Calculated properties

[r2SCAN] delafossite ScCuO2 (space group R-3m), -2.4% uniaxial strain along [1-100]: static permittivity = 12.3
[PBEsol] SrAu2MgSn intermetallic (space group I-4m2), on the lattice of SrAu2ZnSn: resistivity from phonons at 300 K (in the basal plane) = 21.18 μΩ cm, resistivity from phonons at 300 K (along c) = 22.97 μΩ cm, electron-phonon coupling constant λ = 0.453, electrons' mean free path at 300 K = 6.690 nm
[HSE06] CoC2N2S2 (space group C2/m), at 0.5 GPa: largest spin moment on one atom = 2.571 μB [experiment: CoC2N2S2 (C2/m) at ambient pressure: ordered moment = 3.018 μB (for Co, 1.5 K, powder neutron diffraction)]
[HSE06] Al5As3Sb2 (space group R3m), on the lattice of Ga5As3Sb2: computed band gap = 1.39 eV